First-principles data

With DFT (PBE), we obtain for orthorhombic magnesium zinc oxide MgZn3O4 (space group Amm2) (-1% uniaxial strain along [010]) a volume of 13 Å³ per atom.
With vdW-DF-cx, we obtain for orthorhombic Co-Ni compound CoNi3 (space group Cmmm) (-2% biaxial strain in the (001) plane) a density of states within about 0.2 eV of the Fermi level of 1.368 states/eV per atom, a mean Fermi velocity of 2.423 10⁵ m/s, a spin polarisation near the Fermi level of -77.60 % and a largest spin moment on one atom of 1.618 μB. As measured, unstrained CoNi3 (Fm-3m) has an ordered moment of 1.9 μB (for Co, neutron diffraction).
Calculations on trigonal magnesium cadmium zinc sulfide MgCd2ZnS4 (space group P3m1) (P3m1 order with 10% unlike pairs) with DFT (PBE) (remark: doubtful: it includes the strain energy of another functional's geometry) yield a formation energy of -0.8 eV per atom.
Calculations on FeSi-type RuGe with MACE-MPA-0 (machine-learned potential) yield a formation energy of -0.3 eV per atom.
Calculations on cubic iron oxide Fe3O4 (space group F-43m) with DFT (PBEsol) yield a net magnetic moment of 1.2 μB per atom. Experiment gives Fe3O4 (spinel, Fd-3m) a saturation moment per atom of 0.6 μB (from saturation magnetisation).
With DFT (PBE), we obtain for tetragonal Hg2SeTe (space group P-4m2) (+5.4% shear strain between [110] and [001]) (remark: without LO-TO splitting) a highest zone-center phonon frequency of 136 cm⁻¹.
With PET-MAD-S 1.6 (machine-learned potential), we obtain for monoclinic SiGe (space group Cm) an energy relative to the Pmma order of 0.759 meV/atom.
Calculations on orthorhombic Sn (space group Imma) (-4.5% biaxial strain in the (001) plane) with DFT-LDA yield a volume of 25 Å³ per atom. Measurements on unstrained Sn (I41/amd) find a volume of 27.05 Å³/atom (diffraction).
Calculations on TaTiCrC (space group P-3m1) (on the lattice of TaVCrC) with WC yield a calculated band gap of 0.0 eV.
Calculations on Heusler FeCo2In with r2SCAN meta-GGA yield a net magnetic moment of 1.4 μB per atom.
With r2SCAN meta-GGA, we obtain for hexagonal W-Cu compound WCu5 (space group P6322) a volume of 12 Å³ per atom.
With MS2, we obtain for In (space group Im-3m) (+2% uniaxial strain along [111], other dimensions held) a density of states within about 0.2 eV of the Fermi level of 0.453 states/eV per atom, a mean Fermi velocity of 15.57 10⁵ m/s, an energy relative to the unstrained cell of 1.800 meV/atom and a uniaxial stress, positive in tension of 1.037 GPa.
With r2SCAN meta-GGA, we obtain for tetragonal sodium lanthanum hafnium oxide NaLaHf2O6 (space group I-42m) (-2% biaxial strain in the (110) plane) a lattice constant a of 5.632 Å, a lattice constant c of 8.075 Å, a density of 7.976 g/cm³, a mean distance to the nearest neighbour of 2.128 Å, a shortest distance from O to its first shell of neighbours of 2.015 Å and a longest distance from O to its first shell of neighbours of 2.085 Å.
With r2SCAN meta-GGA, we obtain for hexagonal lutetium lanthanum ruthenium silicide LuLaRu6Si4 (space group P6/mmm) (-1% biaxial strain in the (0001) plane) a lattice constant a of 5.518 Å, a lattice constant c of 7.290 Å, a density of 8.921 g/cm³, a mean distance to the nearest neighbour of 2.539 Å, a shortest distance from Si to its first shell of neighbours of 2.403 Å and a longest distance from Si to its first shell of neighbours of 2.438 Å.
Calculations on trigonal Sn3Se4Te2 (space group P3m1) with optB88-vdW yield a formation energy of -0.3 eV per atom.
With PBE+U, we obtain for orthorhombic CsFeBO3 (space group P212121) a net magnetic moment of 0.0 μB per atom.